First-principles data

DFT-HSE06 predicts that RbBaAs (P6₃/mmc) has a theoretical band gap of 1.21 eV.
HSEsol predicts that TiRh₄Al₃ (P4/mmm) has a theoretical band gap of 0.00 eV.
DFT-HSE06 gives MgPb₃SnSe₅ (R3m) a theoretical band gap of 0.50 eV.
DSH predicts that GaAl₂N₃ (P-3m1) (at 6 GPa) has a theoretical band gap of 5.08 eV. As measured, GaAl2N3 (alloy, P63mc) has a band gap of 4.87 eV (film, optical transmittance and reflectance).
M06-SX gives Be2Zn3SSe4 (R3m) a theoretical band gap of 3.26 eV.
PBE0 predicts that KZn2BO3Cl2 (R32) (-0.75% biaxial strain in the (0001) plane) has a theoretical band gap of 6.25 eV. In the lab, unstrained KZn2BO3Cl2 (R32) shows an optical gap of 6.39 eV (UV absorption).
TASK predicts that ordered Ba₀.₂₅Ca₀.₇₅HN (I4mm) has a theoretical band gap of 3.50 eV.
BEEF-vdW gives ordered Cd₀.₂₅Hg₀.₇₅O (Pm) (+2% biaxial strain in the (010) plane) a theoretical band gap of 0.40 eV.
DFT-PBEsol predicts that NiCu₄ (I4/m) has a theoretical band gap of 0.00 eV. Measurements on Cu0.8Ni0.2 (alloy) find a band gap of 0 eV (metallic, no gap).
HSE06+D3(BJ) gives ordered In₀.₂₅Ga₀.₇₅Se₀.₈₇₅S₀.₁₂₅ (P3m1) (+0.5% biaxial strain in the (0001) plane) a theoretical band gap of 1.44 eV.
DFT-r2SCAN gives BaAgBi (P-6m2) a theoretical band gap of 0.00 eV.
DD-RSH-CAM gives Ga₂AlAs₃ (I-4m2) (+2% biaxial strain in the (001) plane) a theoretical band gap of 1.34 eV.
DFT-HSE06 predicts that GaAl2As3 (P3m1) has a theoretical band gap of 2.03 eV.
PBEsol+U+SOC gives Heusler GdPd₂In (+2% biaxial strain in the (001) plane) a theoretical band gap of 0.00 eV.
DFT-r2SCAN gives TaTi₂Ni₆Al₃ (Immm) a theoretical band gap of 0.00 eV.
DFT-PBEsol gives ordered MgS₀.₅Te₀.₅ (P3m1) a theoretical band gap of 1.45 eV.